* Ti₂Na₂Sb₂O (I4/mmm): r2SCAN volume per atom 20.5 A^3/atom [observed: volume 20.40 Å³/atom (diffraction)]
* LiRuO2 (Pnnm): r2SCAN volume per atom 8.7 A^3/atom
* CuPd₂Zr (Pmmn): r2SCAN volume per atom 15.5 A^3/atom
* Zr₃Sc₅ (Pmn2₁): r2SCAN volume per atom 24.2 A^3/atom